Calculated properties

TiS (P-6m2) (+2.4% biaxial strain in the (11-20) plane) was studied in GFN1-xTB (tight binding), where its volume equals 16.2 Å³/atom. In experiments on unstrained TiS (R-3m), the volume is 14.86 Å³/atom (diffraction).
Within DFT-LDA, KIrS2 (No. 164) is found to have a volume of 19.3 Å³/atom.
Within DFT (PBEsol), Pb4Sn3S7 (No. 160) is found to have a volume of 24.8 Å³/atom.
NaAlSe2 (No. 122) was studied in PET-MAD-S 1.6 (machine-learned potential), where its volume equals 26.2 Å³/atom. In the lab, NaAlSe2 (C2/c) shows a volume of 24.88 Å³/atom (diffraction).
Fe2PdPtTe8 (No. 12) ((001)-plane biaxial strain: +1%) was studied in r2SCAN meta-GGA (remark: doubtful: the cells may be in different spin or electronic states, so their differences needn't come from the stated change), where its volume equals 25.8 Å³/atom.
TaNi7 (No. 12) was studied in r2SCAN meta-GGA, where its volume equals 11.3 Å³/atom.
CdMoF6 (No. 148) ((0001)-plane biaxial strain: -0.8%) was studied in r2SCAN meta-GGA, where its volume equals 14.6 Å³/atom.
Cu2ZnGeS4 (No. 40) was studied in r2SCAN meta-GGA, where its volume equals 18.5 Å³/atom.